Computed values

- RhNiCs₂S₄ (space group P2/c, no. 13), 2:2 superlattice: r2SCAN mean bond length at the Rh site for 6-fold coordination 2.421 Å, mean bond length at the Ni site for 6-fold coordination 2.420 Å
- Pb₂SeS (space group P4/nmm, no. 129), 2:2 superlattice: PBEsol bulk modulus 56 GPa
- AgYMgLi (space group F-43m, no. 216), 1:1 superlattice: r2SCAN theoretical bandgap 0.00 eV
- HgZnAg₂Pd₄ (space group P4/mmm, no. 123), 1:1 superlattice: r2SCAN DOS within ~0.4 eV of EF 0.248 states/eV per atom
- Zr₂C (space group P-3m1, no. 164): HSE06 theoretical bandgap 0.00 eV
- PbSnTi₆ (space group Pm-3, no. 200), 1:1 superlattice: PBEsol mean atomic volume 17.6 Å³/atom
- Co₄NbTi (space group F-43m, no. 216), 1:1 superlattice: SevenNet-0 (machine-learned potential) heat of formation -0.26 eV per atom
- Re₂S₂TeSe (space group Imm2, no. 44), 1:1 superlattice: PET-MAD-S 1.6 (machine-learned potential) heat of formation -0.53 eV per atom
- ZrGe2 (space group Fddd): PET-OMAD-S (machine-learned potential) mean atomic volume 17.6 Å³/atom; vs lab value: ZrGe2 (Cmcm): volume 17.78 Å³/atom (diffraction)
- PbAt₂, free-standing 2D crystal, bilayer, 0° twist, At over deeper-lying At: HSE06 IP 6.27 eV
- AlInSe2 (space group P4/mmm), 1 + 1 superlattice: PBEsol bulk modulus 65 GPa
- NbLiO₂ (space group P6₃/mmc, no. 194): r2SCAN mean atomic volume 9.5 Å³/atom; vs lab value: volume 9.66 Å³/atom (diffraction)